First-principles data

1. tetragonal BaMgSF₂ (space group P4mm, tetragonal): AM05 formation energy from the elements -2.79 eV per atom
2. CuSiPS (space group R3m): RPA@r²SCAN formation energy from the elements -0.45 eV per atom
3. hexagonal MoPtCu (space group P6̄m2, hexagonal): DFT (PBEsol) formation energy from the elements -0.14 eV per atom
4. tetragonal Pd₂CuIn (space group P4/mmm, tetragonal): DFT-LDA formation energy from the elements -0.41 eV per atom
5. trigonal silver aluminium sulfide (space group P3m1, trigonal): r²SCAN+D4 (remark: doubtful: it includes the strain energy of another functional's geometry) formation energy from the elements -0.90 eV per atom
6. trigonal Nb₆CN₂ (space group P3̄1m, trigonal): DFT-LDA formation energy from the elements -1.10 eV per atom
7. Hf5Hg (space group P4/mmm): HSE06 hybrid DFT formation energy from the elements -0.04 eV per atom
8. 1T-tin(IV) selenide (space group P3̄m1, trigonal): PET-OMat-S (machine-learned potential) (remark: doubtful: it includes the strain energy of another functional's geometry) formation energy from the elements -0.33 eV per atom [measured: formation enthalpy = -124.7 kJ/mol, or -0.4308 eV/atom (298 K)]
9. rhombohedral SrIrNiZn (space group R3m, rhombohedral): BEEF-vdW formation energy from the elements -0.25 eV per atom
10. rhombohedral SrNiCu₂ (space group R3̄m, rhombohedral): SevenNet-0 (machine-learned potential) formation energy from the elements -0.08 eV per atom
11. YAl2 (space group P6/mmm): vdW-DF3-opt2 formation energy from the elements -0.54 eV per atom [measured: YAl2 (Fd-3m): formation enthalpy = -160.4 kJ/mol, or -0.5542 eV/atom (Calvet calorimetry)]
12. InGa3As2Sb2 (space group Amm2): r²SCAN+D4 formation energy from the elements -0.27 eV per atom
13. monoclinic InGa₃SbAs₃ (space group Pm, monoclinic): SG4 formation energy from the elements -0.17 eV per atom
14. cubic carbon diselenide (space group Pa3̄, cubic): rSCAN (remark: doubtful: it includes the strain energy of another functional's geometry) formation energy from the elements 0.63 eV per atom
15. monoclinic BaAgI₂Br (space group C2, monoclinic): HSE06 hybrid DFT formation energy from the elements -1.51 eV per atom
16. orthorhombic Ba₂Cl₅ (space group Ibam, orthorhombic): r2SCAN meta-GGA formation energy from the elements -2.47 eV per atom
17. trigonal Pb₅CdS₆ (space group P3̄m1, trigonal): r2SCAN meta-GGA formation energy from the elements -0.69 eV per atom
18. trigonal LiSrTlCl₆ (space group P312, trigonal): DFT-LDA (remark: doubtful: it includes the strain energy of another functional's geometry) formation energy from the elements -1.67 eV per atom
19. trigonal TiPtS₂Se₂ (space group P3̄m1, trigonal): r²SCAN+D3(BJ) formation energy from the elements -0.91 eV per atom
20. rhombohedral ZnGa₄P₄S (space group R3m, rhombohedral): r2SCAN meta-GGA formation energy from the elements -0.61 eV per atom
21. monoclinic Ag₂CuSiSSe₃ (space group Cm, monoclinic): DFT-LDA (remark: doubtful: it includes the strain energy of another functional's geometry) formation energy from the elements -0.22 eV per atom
22. tetragonal GeSi₆C (space group P4̄2m, tetragonal): vdW-DF2 (remark: doubtful: it includes the strain energy of another functional's geometry) formation energy from the elements 0.23 eV per atom
23. tetragonal YInOSe₂ (space group P4/nmm, tetragonal): HSE06 hybrid DFT formation energy from the elements -1.92 eV per atom
24. rhombohedral CsRb₂TlCl₆ (space group R3, rhombohedral): SG4 formation energy from the elements -1.44 eV per atom